First-principles data

MgGa<sub>2</sub>SiO<sub>6</sub> (P-6m2) by vdW-DF-C09 → cell volume per atom 10 Å3/atom
CoCu (P3m1), -1.5% biaxial strain in the (0001) plane by MEAM (force field) → cell volume per atom 11 Å3/atom
ErAs (F-43m) by GGA-PBE → cell volume per atom 34 Å3/atom; vs experiment: ErAs (Fm-3m): volume = 23.54 Å³/atom (diffraction)
HfMoO<sub>5</sub> (Pmn2<sub>1</sub>), at 4 GPa by PET-OMAD-S (machine-learned potential) → cell volume per atom 14 Å3/atom
orthorhombic NiGe (Pnma), -1% uniaxial strain along [010] by PET-OMAD-S (machine-learned potential) → cell volume per atom 13 Å3/atom; vs experiment: unstrained NiGe (Pnma): volume = 13.40 Å³/atom (diffraction)
NaFeS2O8 (P-3m1) by PBE+U → cell volume per atom 13 Å3/atom
Hf<sub>3</sub>Zr<sub>2</sub>C<sub>4</sub>N (Cm) by GGA-PBEsol → cell volume per atom 12 Å3/atom
Ti<sub>2</sub>HfCN<sub>2</sub> (C2/c) by PET-MAD-S 1.6 (machine-learned potential) → cell volume per atom 11 Å3/atom
W<sub>3</sub>MoS<sub>2</sub>Se<sub>6</sub> (Pm), +4.5% uniaxial strain parallel to [010] by MACE-MPA-0+D3(BJ) (machine-learned potential) → cell volume per atom 21 Å3/atom
Mg<sub>2</sub>ZnO<sub>3</sub> (P-3m1), under biaxial strain of +2% in the (0001) plane by rigid-ion Morse (force field) → cell volume per atom 10 Å3/atom
ferroelectric orthorhombic hafnium dioxide by r²SCAN → cell volume per atom 11 Å3/atom; vs experiment: HfO2 (P21/c): volume = 11.53 Å³/atom (diffraction)
Cu<sub>7</sub>Zn (P2/m), -3% uniaxial strain parallel to [100] by GGA-PBEsol → cell volume per atom 11 Å3/atom
CaF2-type nickel disilicide by GGA-PBE → cell volume per atom 13 Å3/atom; vs experiment: volume = 13.17 Å³/atom (diffraction)
LaBi<sub>2</sub>TiO<sub>6</sub> (R3) by PET-OMat-S (machine-learned potential) → cell volume per atom 15 Å3/atom
ScInO<sub>3</sub> (R32), +1% uniaxial strain parallel to [1-100] by SevenNet-l3i5 (machine-learned potential) → cell volume per atom 13 Å3/atom
ZrWMo2N4 (P-3m1), -1.5% biaxial strain in the (11-20) plane by GGA-PBE → cell volume per atom 10 Å3/atom
Ta<sub>3</sub>CN<sub>2</sub> (Amm2), under biaxial strain of -1% in the (001) plane by MACE-MPA-0 (machine-learned potential) → cell volume per atom 11 Å3/atom
GaAlN<sub>2</sub> (P3m1) by LAK → cell volume per atom 11 Å3/atom
NbSSe (P3m1), under biaxial strain of +2.4% in the (0001) plane by GFN1-xTB (tight binding) → cell volume per atom 17 Å3/atom
tetragonal tin(II) oxide, under biaxial strain of -0.8% in the (001) plane by revPBE+D3(BJ) → cell volume per atom 17 Å3/atom; vs experiment: unstrained SnO (P4/nmm): volume = 17.48 Å³/atom (diffraction)
Cs2NaAlCl6 (#225) by PBE+D3(BJ) → cell volume per atom 27 Å3/atom
Mg<sub>3</sub>Cd<sub>4</sub>SeTe<sub>6</sub> (Cm), under biaxial strain of -2% in the (001) plane by PET-OMat-S (machine-learned potential) → cell volume per atom 34 Å3/atom
Pd4FePt3 (I4/mmm) by GGA-PBEsol → cell volume per atom 14 Å3/atom
SbGa<sub>4</sub>As<sub>5</sub> (Cm) by GFN1-xTB (tight binding) → cell volume per atom 24 Å3/atom
Co<sub>4</sub>GeSi<sub>3</sub> (R3), +2% uniaxial strain parallel to [11-20] by SevenNet-0 (machine-learned potential) → cell volume per atom 11 Å3/atom
KLaZr<sub>2</sub>O<sub>6</sub> (Pmm2), at 8 GPa by GGA-PBE → cell volume per atom 14 Å3/atom
MoOSe (P2<sub>1</sub>3) by r²SCAN → cell volume per atom 15 Å3/atom
BaAg<sub>2</sub>PAs (I4mm) by SevenNet-0 (machine-learned potential) → cell volume per atom 23 Å3/atom
NiAs-type scandium monotelluride (P6<sub>3</sub>/mmc), under biaxial strain of +3% in the (0001) plane by GGA-PBE → cell volume per atom 26 Å3/atom
α-quartz silicon(IV) oxide, at 3 GPa by BKS (force field) → cell volume per atom 12 Å3/atom; vs experiment: SiO2 (P3221) at ambient pressure: volume = 12.55 Å³/atom (diffraction)
strontium monoxide (P6<sub>3</sub>/mmc), P63/mmc symmetry prior to optimization by MACE-MPA-0 (machine-learned potential) → cell volume per atom 21 Å3/atom; vs experiment: SrO (Fm-3m): volume = 14.99 Å³/atom (diffraction)
GeTaP2Cl (Ima2) by PET-OMAD-S (machine-learned potential) → cell volume per atom 21 Å3/atom